Simulation summary

Task: estimate the DFT (PBEsol) result for rhombohedral potassium niobium oxide (space group R3m) (+1% axial strain in the [11-20] direction).
Answer: strain averaged over the two transverse directions -0.306 %

Task: estimate the r2SCAN meta-GGA result for KTO (KTaO3) (space group Pm-3m) (remark: without LO-TO splitting).
Answer: highest Γ-point phonon frequency 534 cm^-1
When KTaO3 (Pm-3m) is measured, the highest zone-centre phonon is 543 cm⁻¹ (powder, 300 K, infrared reflectivity).

Q: What does vdW-DF-C09 give for Al2InNP2 (space group P3m1)?
A: The formation energy per atom is -0.4 eV per atom.

Q: What does PET-MAD-S 1.6 (machine-learned potential) give for SnHfS4 (space group Cmmm)?
A: The V/N is 23 A^3/atom.